C10H12N2O10Zn2 (P21/c): theory against experiment

Volume: calculated: r2SCAN+rVV10 9.57 Å³/atom | lab: 10.22 Å³/atom (293 K, diffraction)